Calculated properties

* IrCS4 (P21/c), (010) surface, 5.7 Å film: DFT (PBEsol) surface energy 0.59 J/m²
* alumina, (100)-cut slab, about 12 Å thick, with In for the outermost Al: HSE06@PBE electron affinity 3.11 eV
* nickel germanide, (001)-cut slab, about 12 Å thick, with Si for the outermost Ge: DFT (PBEsol) mean distance to the nearest neighbour 2.300 Å, height between the outermost atoms 9.609 Å, distance from a replaced site to the nearest atom of the rest of the film 2.213 Å
* stishovite (silica) (P4$_{2}$/mnm), fluorine replacing oxygen ($\mathrm{F_{O}}$), 25% F: r2SCAN meta-GGA calculated widest gap near the Fermi level 1.858 eV, calculated gap between filled and empty levels 0.000 eV [lab value: undoped SiO2 (P42/mnm): optical gap = 8.75 eV (single crystal, 290 K, optical absorption threshold)]
* (101)-oriented SrCaF$_{4}$ surface (P4/mmm), 12.9 Å film: DFT (PBEsol) mean distance to the nearest neighbour 2.380 Å, distance between the film's outermost nuclei 11.29 Å, shortest distance between two atoms 2.332 Å
* In$_{2}$TeS (Pmn2$_{1}$): HSE06 hybrid DFT calculated smallest direct gap 1.675 eV
* PbGe (F-43m), (110) surface, 9.1 Å film: DFT-LDA work function 4.44 eV
* Mg$_{2}$GeSiO$_{6}$ (R3): PBE+D3(BJ) calculated widest gap near the Fermi level 4.320 eV, calculated gap between filled and empty levels 4.320 eV